DFT results

Xe in No. 229 was studied in QSGW, where its theoretical energy band gap equals 10.40 eV. Experiment gives Xe (Fm-3m) a band gap of 9.3 eV (6 K, Wannier fit to the exciton series in reflectivity). ZnGa₂Se₄ in No. 227 (-4.5% axial strain in the [110] direction) was studied in HSE06, where its mass per unit volume equals 5.737 g cm⁻³, its mean NN distance equals 2.486 Å, its d_min(Ga–first shell) equals 2.536 Å, its longest Ga bond length in the first coordination shell equals 2.649 Å and its average Poisson strain equals 1.431 %. Measurements on unstrained ZnGa2Se4 (defect chalcopyrite, I-4) find a density of 5.21 g/cm³ (structure assignment uncertain). Within WC, Pb2FeMoO6 in I4/m is found to have a mean density of states in a window of roughly ±0.2 eV centred on E_F of 0.207 states/eV per atom, a spin polarization near E_F of -99.41 % and a maximum local spin moment of 3.716 μ_B. Cd₂Zn₃Te₂O₃ in No. 1 was studied in LDA, where its theoretical energy band gap equals 0.00 eV.